First-principles data

Within DFT (PBEsol), Co1 Cu6 [R-3, #148] is found to have a magnetic moment of 0.19 μB per atom.
Measurements on bulk GaP0.5As0.5 (alloy, F-43m) find a band gap of 2.0 eV (300 K). The (11-20) facet of ordered GaP0.5As0.5 [R-3m, #166] (9.8 Å thick film) was studied in DFT (r2SCAN), where its calculated band gap equals 0.95 eV.
Within DFT (r2SCAN), Mg at the Ti position in Pd1 Sb1 Ti6 [Pm-3, #200] (dopant: Mg, 4.17%) is found to have a density of states within about 0.4 eV of the Fermi level of 1.069 states/eV per atom.
Within MGGAC, a neutral Te-site vacancy (site 5 of 7) in Cd3 Hg3 Mg1 Te7 [Cm, #8] (supercell of 42 atoms) is found to have a calculated widest gap near the Fermi level of 1.003 eV and a calculated gap between filled and empty levels of 1.003 eV.
The (11-20) facet of potassium tribromide (KBr3) [R-3m, #166] (10.6 Å thick film) was studied in LAK, where its electron affinity equals 4.01 eV.
The (1 1 0) facet of strontium hexafluorotitanate (SrTiF6) [Fm-3m, #225] (9.1 Å thick film) was studied in DFT (PBEsol), where its calculated smallest direct gap equals 3.124 eV.
Within HSEsol, In2GaAs2Sb [I-4m2] is found to have a calculated band gap of 0.17 eV.
Within DFT (r2SCAN), a neutral H interstitial in NbPt [P4/mmm] (32-atom cell, Nb-rich) is found to have a formation energy of 0.20 eV.
W2Cr [I4/mmm] was studied in DFT (PBEsol), where its formation energy equals 0.07 eV per atom.
Within r2SCAN+rVV10+SOC, the (1 1 0) facet of Hf2 Ir1 N1 Zr1 [Cmcm, #63] (9.3 Å thick film) is found to have a work function of 3.63 eV.
Cd4 Se5 Te1 Zn2 [Cm, #8] was studied in vdW-DF2, where its calculated band gap equals 0.57 eV.
The (10-10) facet of Ba1 O3 Pd1 [P6_3mc, #186] (14.7 Å thick film) was studied in DFT-LDA (remark: doubtful: it includes the strain energy of another functional's geometry), where its surface energy equals 0.74 J/m².
Within DFT (PBEsol), the (001) surface of SrPtH4 [Immm] (7.0 Å film) is found to have a surface energy of 0.26 J/m².
Within rVV10, In at the Te position in S4 Sn1 Te1 [Pmn2_1, #31] (1 out of 4) (remark: doubtful: the moment doesn't fit the electron count, so bands are partly filled on this k-mesh) is found to have a calculated widest gap near the Fermi level of 0.349 eV and a calculated gap between filled and empty levels of 0.000 eV.
The (0 0 1) facet of Al2 Pd1 Pt8 [C2/m, #12] (5.9 Å thick film) was studied in WC, where its work function equals 4.88 eV.
Within hybrid DFT (HSE06), the (1 0 0) facet of Ag3 La4 Sn1 [I4/mmm, #139] (8.1 Å thick film) is found to have a work function of 3.09 eV.